berlinite (AlPO4) (P3121): theory against experiment

Density
- calculated, DFT (PBEsol): 2.557 g/cm³
- calculated, r2SCAN meta-GGA: 2.61 g/cm³
- calculated, r2SCAN+rVV10: 2.69 g/cm³
- calculated, DFT-LDA: 2.697 g/cm³
- expt.: 2.56 g/cm³ (berlinite)

Formation energy
- calculated, the RPA on formation and cohesion (on PBEsol's orbitals): -2.81 eV/atom
- calculated, SevenNet-l3i5 (machine-learned potential): -2.657 eV/atom
- calculated, DFT (PBE): -2.625 eV/atom
- calculated, r2SCAN+rVV10: -2.888 eV/atom
- calculated, SevenNet-0 (machine-learned potential): -2.696 eV/atom
- calculated, DFT (PBEsol): -2.727 eV/atom
- calculated, MACE-MPA-0+D3(BJ) (machine-learned potential): -2.841 eV/atom
- calculated, r2SCAN meta-GGA: -2.86 eV/atom
- calculated, the RPA on formation and cohesion (on r2SCAN's orbitals): -2.87 eV/atom
- expt.: -1733.9 kJ/mol, or -2.9951 eV/atom (formation enthalpy, berlinite, single crystal, 298 K)
- expt.: -1734 kJ/mol, or -2.995 eV/atom (formation enthalpy, 298.15 K, HF solution calorimetry of Juza et al.)
- expt.: -1733 kJ/mol, or -2.9936 eV/atom (formation enthalpy, hexagonal, 298 K)
- expt.: -1733.4 kJ/mol, or -2.9942 eV/atom (formation enthalpy, berlinite, 298.15 K)